- In₄Al₂P₅As (space group P3m1, no. 156), +0.8% equibiaxial strain in (0001): HSE06 hybrid DFT computed smallest direct gap 1.560 eV, hole mass (harmonic mean over directions) 0.274 m_e, energy relative to the unstrained cell 1.496 meV/atom, mean in-plane stress, positive in tension 1.223 GPa
- Ti₄PdPtNi₂Si₄ (space group Pm, no. 6), with the lattice vectors of Hf₄PdPtNi₂Si₄: HSE03 computed smallest direct gap 0.832 eV
- Ca₂NbN₃ (space group C2/c, no. 15), (010) in-plane biaxial strain of -3%, no out-of-plane cell relaxation: HSE06 hybrid DFT computed smallest direct gap 3.403 eV
- C10H6S2 (space group P-1), at 3 GPa: M05-2X computed smallest direct gap 5.356 eV
- Ta₂MoO₈ (space group Cmm2, no. 35), at 15 GPa: HSE06@PBE computed smallest direct gap 3.414 eV
- TaVP₂O₁₀ (space group P4mm, no. 99): DD-RSH-CAM computed smallest direct gap 4.749 eV, median energy of the optical transitions 10.72 eV
- Ga₂Se₂Te (space group I4₁md, no. 109): evGW0@r2SCAN computed smallest direct gap 3.220 eV
- PbSbSe₂I (space group C2/m, no. 12): DFT (PBEsol) computed smallest direct gap 0.904 eV
- C6H6F8O6 (space group C2/c): HSE06+D3(BJ) computed smallest direct gap 6.705 eV
- ZrTi3Se12 (space group Cm), -1% uniaxial strain along [100]: HSE06+D3 computed smallest direct gap 0.934 eV, energy relative to the unstrained cell 0.863 meV/atom, uniaxial stress, positive in tension -1.077 GPa
- InGa₃Al₂N₆ (space group C222, no. 21), -2% equibiaxial strain in (001): HSE06 hybrid DFT computed smallest direct gap 3.106 eV
- In₄BNP₄ (space group R3m, no. 160), uniaxial ε_[0001] = -3.6%, ε⊥ = 0: HSE06 hybrid DFT computed smallest direct gap 0.409 eV
- coesite (silica), -1.6% uniaxial strain parallel to [001]: DD-RSH-CAM (remark: doubtful: a label or description may not fit the structure that was computed) computed smallest direct gap 10.63 eV; vs observed: unstrained SiO2 (P42/mnm): optical gap 8.75 eV (single crystal, 290 K, optical absorption threshold)
- Sn₂Si₅C (space group I4̄, no. 82): HSE06 hybrid DFT computed smallest direct gap 0.908 eV
- helium (space group Fm3̄m, no. 225): HSE06+D3 computed smallest direct gap 20.92 eV
- 87R-silicon carbide: HSE06 hybrid DFT computed smallest direct gap 4.108 eV; vs observed: SiC (3C, F-43m): smallest direct gap 6.0 eV (298 K)
- germanium diselenide (space group P3₁21, no. 152): WC computed smallest direct gap 0.922 eV; vs observed: GeSe2 (P21/c): band gap 2.5 eV (crystalline)
- Ag₄Ge₂S₄TeSe (space group Cm, no. 8), -1% equibiaxial strain in (001): AM05 computed smallest direct gap 0.535 eV
- Na₅CuAs₂ (space group R3̄m, no. 166): r2SCAN meta-GGA computed smallest direct gap 1.134 eV
- C₆H₆Se₄ (space group P2₁, no. 4), at 1.5 GPa: DD-r2SCANH+SOC computed smallest direct gap 1.987 eV
- NaAgZnSnS₄ (space group I4̄, no. 82), (100) in-plane biaxial strain of +3%, no out-of-plane cell relaxation: HSE06 hybrid DFT computed smallest direct gap 1.941 eV, energy relative to the unstrained cell 13.19 meV/atom, mean in-plane stress, positive in tension 2.757 GPa
- W₃S₂Se₂Te₂ (space group P3m1, no. 156): HSE06+D3 computed smallest direct gap 1.972 eV, hole mass (harmonic mean over directions) 1.018 m_e
- C₂N₄O₄S₃ (space group C2/c, no. 15), -3% equibiaxial strain in (001): DD-r2SCANH computed smallest direct gap 3.879 eV
- zinc-blende gallium nitride, -0.8% uniaxial strain parallel to [110]: GLLB-SC computed smallest direct gap 2.987 eV; vs observed: unstrained GaN (zincblende, F-43m): band gap 3.3 eV (0 K, direct)
- Si2CP4 (space group Aea2), +5.4% shear strain between [010] and [100]: sX-LDA computed smallest direct gap 0.929 eV
- HfPt₂Se₅Te (space group P3m1, no. 156), (0001) in-plane biaxial strain of +1.5%, no out-of-plane cell relaxation: HSE06 hybrid DFT computed smallest direct gap 1.113 eV
- IrOBr (space group Pmmn, no. 59): r2SCAN-L computed smallest direct gap 0.559 eV
- Sr₂Ca₄SeTe₅ (space group C2/m, no. 12), +1% uniaxial strain parallel to [010]: HSE12s computed smallest direct gap 2.952 eV
- Mg2Zn4Se5Te (space group Cm), +2% biaxial strain in the (100) plane, other dimensions held: GW (G0W0@r2SCAN) computed smallest direct gap 2.357 eV
- MgCdS₂ (space group P4̄m2, no. 115): HSE06 hybrid DFT computed smallest direct gap 3.142 eV, shear modulus (Hill average) 19.79 GPa, Young's modulus (Hill average) 53.42 GPa, elastic constant C11 92.91 GPa, elastic constant C12 34.45 GPa, elastic constant C13 51.72 GPa
- KLiZnO2 (space group C2/m), +2.4% uniaxial strain along [001]: HSE06 hybrid DFT computed smallest direct gap 3.910 eV
- Ag3PO4 (space group P-43n), +0.8% uniaxial strain along [001]: sX-LDA computed smallest direct gap 1.975 eV, median energy of the optical transitions 10.15 eV